formula	space group	method	remark	result	observed
MgV2O4	Imma	r2SCAN+U	-	highest magnetic moment on any atom 1.55 μ_B; min(E_non-FM) − EFM -10 meV per magnetic atom	MgV2O4 (tetragonally distorted spinel, I-4m2): ordered moment = 0.47 μB (for V, neutron diffraction)
La2Ga2VO7F	P4bm, No. 100	r2SCAN+U	-	highest magnetic moment on any atom 1.46 μ_B; μ0M 0.00 T; min(E_non-FM) − EFM -2.2 meV per magnetic atom	-
Cu2MnFeS4	Pmn21	r2SCAN	-	highest magnetic moment on any atom 3.94 μ_B; μ0M 0.00 T; unsigned degree of spin polarisation at EF 0.0 %; min(E_non-FM) − EFM -163.7 meV per magnetic atom	-
Tl3TiF6	Immm, No. 71	r2SCAN+U	the magnetic order is undecided	highest magnetic moment on any atom 0.72 μ_B; μ0M 0.06 T; min(E_non-FM) − EFM 0.0 meV per magnetic atom	-
BiMn6O8	Fm-3m	r2SCAN	-	highest magnetic moment on any atom 4.22 μ_B; μ0M 0.03 T; unsigned degree of spin polarisation at EF 43 %; min(E_non-FM) − EFM -69 meV per magnetic atom	-
MnCrVS3	Cc	r2SCAN	-	highest magnetic moment on any atom 4.19 μ_B; μ0M 0.00 T; min(E_non-FM) − EFM -177.9 meV per magnetic atom	-
KPdF6	R-3	r2SCAN	-	highest magnetic moment on any atom 0.35 μ_B; μ0M 0.10 T; unsigned degree of spin polarisation at EF 100 %; min(E_non-FM) − EFM 21 meV per magnetic atom	-
Na2UF6	P21/c, No. 14	r2SCAN+U	the magnetic order is undecided	highest magnetic moment on any atom 1.67 μ_B; μ0M 0.16 T; min(E_non-FM) − EFM 0.0 meV per magnetic atom	-